Computed values

formula & space group & measured & functional & remark & result \\
\hline
rutile manganese(II) fluoride & P4$_{2}$/mnm & highest zone-centre phonon 476 cm⁻¹ (rutile, single crystal, 298 K, B2g, highest Raman-active mode; infrared modes not listed, Raman scattering) & PBE0 & without LO-TO splitting & ω$_{max}$(Γ) 472 cm^-1 \\
Ba2HgS5 & Pnma & - & DFT-PBE & - & ΔH$_{f}$ -1.17 eV atom⁻¹ \\
gamma-silver tungstate & - & Ag2WO4 (phase not stated): formation enthalpy -221.2 kcal/mol (298 K) & optB86b-vdW & - & ΔH$_{f}$ -1.31 eV atom⁻¹ \\
C15 LaPt$_{2}$ & - & - & BLYP & - & ΔH$_{f}$ -1.13 eV atom⁻¹ \\
B1 tantalum carbide & - & volume 11.04 Å³/atom (diffraction) & revPBE & - & average volume per atom 11.3 A^3/atom \\
LiOH & P4/nmm & a = 3.553, c = 4.348 Å & revPBE & it relaxed far from the starting structure & lattice constant a 3.645 Å; cell parameter along the c axis 5.480 Å \\
zircon-type yttrium orthovanadate & - & size of the birefringence 0.23 (tetragonal, single crystal, at 589 nm) & DFT (r2SCAN) & of the electrons alone, at long wavelengths & Δn 0.188 \\
Ni$_{2}$MnIn & Fm$\bar{3}$m & ordered moment 0.2 μB (for Ni, 50 K, neutron powder diffraction), ordered moment 3.7 μB (for Mn, 15 K, XMCD) & HSE06+D3 & D3 may have made this false & Ni spin moment 0.95 Bohr magnetons; Mn spin moment 4.15 Bohr magnetons \\